Computed values

formula & symmetry & system & theory & valence band maximum below the vacuum level [eV] & measured \\
\hline
Pb3Cd2Te5 & C2/m, No. 12 & (100) surface plane, 6.4 Å thick film & DFT-PBEsol & 4.71 & - \\
Cs2SnI6 & Fm-3m & (111) surface, 13.9 Å film & revPBE+D3(BJ) & 5.43 & Cs2SnI6 (Fm-3m): ionisation energy = 5.94 eV (powder, 300 K, UPS) \\
HgPbSTe & R3m, No. 160 & (11-20) surface plane, 9.6 Å thick film & DFT-PBEsol & 5.09 & - \\
Sb2Se3 & Pnma, No. 62 & atomically thin sheet, 1-layer & DFT (LDA) & 5.22 & Sb2Se3 (orthorhombic, Pbnm setting, Pnma): ionisation energy = 5.13 eV ((100) face, XPS valence band edge and secondary electron cut-off) \\